{"formula": "ordered Ag2SiTe0.5Se2.5", "sg": "#8", "xc": "DFT-HSE06", "ΔHf [eV per atom]": -0.31}
{"formula": "HfZnPd6", "sg": "P4/mmm", "xc": "HSE03", "remark": "doubtful: the average over energy may be far from the value at the Fermi level itself, and can even change the other way", "density of states within about 0.4 eV of the Fermi energy [states/eV per atom]": 0.477}
{"formula": "Pb2MgSSe2", "sg": "#107", "xc": "DFT-PBEsol", "average volume per atom [Å3/atom]": 25.1}
{"formula": "HfWAg", "sg": "#129", "xc": "DFT (LDA)", "density of states within about 0.2 eV of the Fermi energy [states/eV per atom]": 0.482}
{"formula": "Zr2FeSi2", "sg": "#12", "case": "uniaxial [001] strain of -1.5%", "xc": "DFT-r2SCAN", "distance from Si to its farthest first-shell neighbor [Å]": 2.887, "mean transverse strain ε_trans [%]": 0.375}
{"formula": "Ti2Cr", "sg": "#139", "case": "+1.5% isotropic strain within the (001) plane", "xc": "DFT-HSE06", "computed band gap Eg [eV]": 0.00}
{"formula": "S", "sg": "P-1", "case": "at 1 GPa", "xc": "r²SCAN+D3(BJ)", "remark": "doubtful", "effective mass of electrons [m0]": 1.02}
{"formula": "SrCu2GeSe4", "sg": "#154", "xc": "MACE-MPA-0+D3(BJ) (machine-learned potential)", "remark": "without LO-TO splitting", "highest phonon wavenumber at q = 0 (without LO–TO splitting) [cm⁻¹]": 264}
{"formula": "LaLiCdAs2", "sg": "#156", "xc": "DFT-r2SCAN", "ΔHf [eV per atom]": -1.10}
{"formula": "Mn3P", "sg": "#63", "case": "uniaxial [010] strain of -1.6%", "xc": "DFT-PBEsol", "average volume per atom [Å3/atom]": 11.0, "lab value": "unstrained Mn3P (I-4): volume = 12.13 Å³/atom (diffraction)"}
{"formula": "MnSeO4", "sg": "#63", "xc": "revTPSS", "magnetic moment [Bohr magnetons per atom]": 0.83}
{"formula": "Rb2NaFeBr6", "sg": "#71", "case": "120° spiral spin structure", "xc": "B3LYP", "largest atomic spin magnetic moment [μ_B]": 3.932, "total energy with respect to the ferromagnetically initialised state [meV per Fe atom]": -11.60}
{"formula": "PbCd4Se5", "sg": "#44", "case": "uniaxial [001] strain of -4.5%", "xc": "DFT-HSE06", "distance from Se to its farthest first-shell neighbor [Å]": 2.986, "mean transverse strain ε_trans [%]": 1.889}
{"formula": "In4NAs3", "sg": "#156", "case": "in the unit cell of In4NP3", "xc": "DFT-PBEsol", "density of states within about 0.2 eV of the Fermi energy [states/eV per atom]": 0.086, "polycrystalline shear modulus in the Voigt-Reuss-Hill approximation [GPa]": 18.88, "VRH Young's modulus [GPa]": 52.99, "C11 [GPa]": 114.0, "C12 [GPa]": 78.16, "C13 [GPa]": 72.12}
{"formula": "CoCu2", "sg": "#164", "case": "+3% isotropic strain within the (0001) plane", "xc": "DFT (LDA)", "density of states within about 0.2 eV of the Fermi energy [states/eV per atom]": 0.867, "average vF [10⁵ m/s]": 3.582, "degree of spin polarisation around EF [%]": -58.18, "largest atomic spin magnetic moment [μ_B]": 1.481, "magnetocrystalline anisotropy energy E_MCA (positive favors an easy axis) [meV/atom]": 0.020, "magnetocrystalline anisotropy energy per unit volume (positive values favor an easy axis) [MJ/m³]": 0.274}
{"formula": "Ca2SrAl2As4", "sg": "#12", "case": "applied [001]–[010] shear of +6.75%", "xc": "DFT-PBEsol", "strain-induced change in total energy [meV/atom]": 5.773, "shearing stress (τ) [GPa]": 1.111}
{"formula": "Hf2MnIn", "sg": "#123", "xc": "DFT-r2SCAN", "average volume per atom [Å3/atom]": 18.4}
{"formula": "Sc3ZrRu4", "sg": "#12", "xc": "MACE-MPA-0 (machine-learned potential)", "average volume per atom [Å3/atom]": 16.9}
{"formula": "L10 VPt", "xc": "optPBE-vdW", "ΔHf [eV per atom]": -0.55}
{"formula": "scheelite ZrGeO4", "xc": "DFT-r2SCAN", "average volume per atom [Å3/atom]": 10.5, "lab value": "volume = 10.41 Å³/atom (diffraction)"}
{"formula": "IrIn2", "sg": "#225", "xc": "LAK", "average volume per atom [Å3/atom]": 22.5}
{"formula": "Cd2FeHgTe4", "sg": "#25", "case": "uniaxial [010] strain of +1.5%", "xc": "DFT-HSE06", "average volume per atom [Å3/atom]": 34.0}
{"formula": "Ti6Fe5Al", "sg": "#71", "case": "under an applied pressure of 12 GPa", "xc": "MACE-MPA-0 (machine-learned potential)", "average volume per atom [Å3/atom]": 12.6}
{"formula": "RbGeCl3", "sg": "Cmcm", "xc": "DFT (LDA)", "remark": "doubtful: it includes the strain energy of another functional's geometry", "ΔHf [eV per atom]": -1.44}